DFT results

At the r²SCAN+D3(BJ) level, orthorhombic BaCl2 (Pnma) shows a calculated energy gap of 5.52 eV.
At the r²SCAN+rVV10 level, monoclinic AlB<sub>2</sub>N<sub>3</sub> (No. 12) (at 1.5 GPa) shows a lattice constant a of 13.17 Å, a unit cell dimension b of 2.645 Å, a unit cell dimension c of 8.168 Å, a D<sub>calc</sub> of 2.526 g/cm³, an average nearest-neighbor distance of 1.491 Å and a minimum distance from N to its nearest neighbors of 1.416 Å.
According to MACE-MPA-0 (machine-learned potential), linnaeite (cobalt(II,III) sulfide) (+1.5% uniaxial strain along [001], other dimensions held) has a strain energy of 2.016 meV per atom and a uniaxial stress (+ tensile, − compressive) of 2.962 GPa.
At the PBE level, an ultrathin sheet of WVS2Te2 (with the lattice vectors of WMoS2Te2) shows a magnetic moment of 0.07 μB/atom.
According to PBE, tetragonal Y<sub>2</sub>CoGa<sub>8</sub> (No. 123) has a maximum atom-resolved spin moment of 0.000 Bohr magnetons.
At the PBE+D3(BJ) level, NbW2ReSe8 (P3m1) (+1.5% shear strain between [11-20] and [1-100]) shows a calculated energy gap of 0.00 eV.
According to PBE, Rb2Sn2O3 (R-3m) (-0.5% biaxial strain in the (0001) plane) has a calculated smallest direct gap of 1.210 eV.
According to PET-OMAD-S (machine-learned potential), wurtzite magnesia (+1% biaxial strain in the (10-10) plane) (remark: without LO-TO splitting) has a highest-frequency Γ mode without LO–TO splitting of 522 1/cm. As measured, unstrained MgO (rocksalt, Fm-3m) has a highest zone-centre phonon of 396.5 cm⁻¹ (single crystal, 295 K, infrared reflectance).
According to optB88-vdW, monoclinic Cs<sub>4</sub>V<sub>2</sub>S<sub>5</sub> (No. 8) (remark: doubtful: it includes the strain energy of another functional's geometry) has a formation enthalpy of -1.08 eV per atom.
According to r²SCAN, Mn2AsBr (P3m1) (under an applied pressure of 4 GPa) has a D(E<sub>F</sub>) of 0.375 states/eV per atom, a ⟨v<sub>F</sub>⟩ of 2.609 10⁵ m/s and a maximum atom-resolved spin moment of 3.636 Bohr magnetons.
At the GW (G0W0 from PBE) level, orthorhombic lead titanium oxide (No. 38) shows a calculated smallest direct gap of 4.173 eV.
At the PBE level, willemite-II trisilicon tetranitride (-2.4% uniaxial strain along [111]) shows a uniaxial stress (+ tensile, − compressive) of -12.35 GPa.
According to PBE, AgSbSeTe (P3m1) has a lattice constant a of 4.235 Å, a unit cell dimension c of 6.922 Å, a D<sub>calc</sub> of 6.735 g/cm³, an average nearest-neighbor distance of 2.953 Å, a minimum distance from Se to its nearest neighbors of 2.924 Å and a d<sub>max</sub> from Se to its first coordination shell of 2.959 Å.
At the LDA level, rhombohedral SnSiO<sub>4</sub> (No. 166) (remark: doubtful: it includes the strain energy of another functional's geometry) shows a formation enthalpy of -2.21 eV per atom.
At the PBE level, tetragonal NdMn<sub>2</sub>AlSn (No. 129) shows a lattice constant a of 4.529 Å and a unit cell dimension c of 10.39 Å.
At the PBEsol level, trigonal lanthanum yttriate (No. 164) (+3% biaxial strain in the (0001) plane, other dimensions held) shows a strain energy of 27.03 meV per atom and an average in-plane stress (tensile positive) of 9.493 GPa.
At the PBE level, Ba3La2Bi3 (P-4m2) shows a mean density of states in a window of roughly ±0.2 eV centred on E<sub>F</sub> of 1.226 states/eV per atom.
According to PBEsol, cubic elemental bismuth (No. 229) has an incompressibility of 60 GPa. Experiment gives Bi (R-3m) a bulk modulus of 31.3 GPa (293 K).
According to PET-OMat-S (machine-learned potential), trigonal B<sub>3</sub>NPAs (No. 156) has a mean atomic volume of 10.6 Å³/atom.
At the SevenNet-0 (machine-learned potential) level, KBa4P3O (I4/mcm) shows a formation enthalpy of -1.29 eV per atom.
At the PBEsol level, tetragonal Sr<sub>2</sub>ZrPbO<sub>6</sub> (No. 99) shows a D<sub>calc</sub> of 6.397 g/cm³, an average nearest-neighbor distance of 2.180 Å, a lattice constant a of 4.159 Å, a unit cell dimension c of 8.548 Å and a smallest separation between any lead atom and another atom of 2.112 Å.
At the RPBE level, tetragonal AlCu (No. 129) shows a formation enthalpy of -0.14 eV per atom. Experimentally, AlCu (C2/m) has a formation enthalpy of -9.8 kcal/mol (298 K).
According to r²SCAN, orthorhombic VNbC<sub>2</sub> (No. 74) has a mean density of states in a window of roughly ±0.4 eV centred on E<sub>F</sub> of 0.462 states/eV per atom and an energy relative to the ordered R-3m structure of 17.64 meV per atom.
At the MACE-MPA-0 (machine-learned potential) level, monoclinic PtRuNi<sub>2</sub>Si<sub>4</sub> (No. 6) shows an incompressibility of 171 GPa.
According to PBE0@PBE, MgSn3O4 (P4mm) has a calculated smallest direct gap of 3.061 eV.
According to HSE06@PBE, corundum-type indium sesquioxide (+2.4% biaxial strain in the (0001) plane) has a calculated energy gap of 2.09 eV. Measurements on unstrained In2O3 (corundum (α), R-3c) find an optical gap of 3.7 eV.
At the PBE level, VFeSi (Pnma) shows a lattice constant a of 5.858 Å, a unit cell dimension b of 3.666 Å and a unit cell dimension c of 6.798 Å.
According to HSE06@PBE, tetragonal InGa<sub>3</sub>N<sub>4</sub> (No. 115) has a calculated energy gap of 2.03 eV. Experimentally, InGa3N4 (alloy, P63mc) has a band gap of 2.55 eV (film, 105 nm, 295 K, optical transmission).
At the PET-OMat-S (machine-learned potential) level, tetragonal Al<sub>4</sub>PAs<sub>3</sub> (No. 121) shows a minimum optical phonon frequency ω<sub>min</sub> at the Γ point (imaginary modes negative) of 101.7 1/cm.
At the r²SCAN level, cubic AgInSn (No. 216) shows a mean atomic volume of 26.1 Å³/atom.
At the PET-OMat-S (machine-learned potential) level, orthorhombic BaPbZr<sub>2</sub>O<sub>6</sub> (No. 25) (-2.4% uniaxial strain along [100]) shows a strain energy of 5.567 meV per atom and a uniaxial stress (+ tensile, − compressive) of -4.750 GPa.
According to PBE, fluorite cadmium(II) fluoride (at 8 GPa) has a conduction-band effective mass of 0.39 m₀. Measurements on CdF2 (Fm-3m) at ambient pressure find an electron mass of 0.4 m_e.